Computed values

Formula  Space group  System  Method  Remark  Result  lab value
In8NAs4Sb3  R3m  -  DFT-r2SCAN  -  heat of formation -0.16 eV atom⁻¹  -
V2MoSi  Ama2  -  SCAN  doubtful: it includes the strain energy of another functional's geometry  heat of formation -0.50 eV atom⁻¹  -
La2Pd3CuSi4  P-4m2  -  vdW-DF-cx  doubtful: it includes the strain energy of another functional's geometry  heat of formation -0.82 eV atom⁻¹  -
HfTiBr6  P-31m  +4.5% biaxial strain in the (11-20) plane  r2SCAN+D3(BJ)  -  average volume per atom 31.5 Å3/atom  -
Ta3Pb  I-42m  -  HSEsol  -  theoretical energy band gap 0.00 eV  Ta3Pb (Pm-3n): band gap 0 eV (a metal, no gap)
Hf2SSe3  P3m1  -  rev-vdW-DF2  -  theoretical direct band gap 1.202 eV  Hf2SSe3 (alloy, P-3m1): band gap 1.35 eV (300 K, optical absorption edge)
CTe2 (carbon ditelluride)  Cmce  -  r2SCAN+D3(BJ)  -  median photon energy of the optical transitions 2.377 eV  -
ZnPb4Se5  R-3m  -  DFT-r2SCAN  -  heat of formation -0.61 eV atom⁻¹  -
Ge2SiC  R-3m  -  GFN1-xTB (tight binding)  -  average volume per atom 18.9 Å3/atom  -
Mg6NiGa2  P-62m  -  MS1  -  heat of formation -0.14 eV atom⁻¹  -
TiTcNiAl  F-43m  on the lattice of TiTcPtAl  MS2  -  magnetic moment 0.00 Bohr magnetons per atom  -
V2Pt3  Cmcm  -  HSE03  -  average volume per atom 14.1 Å3/atom  -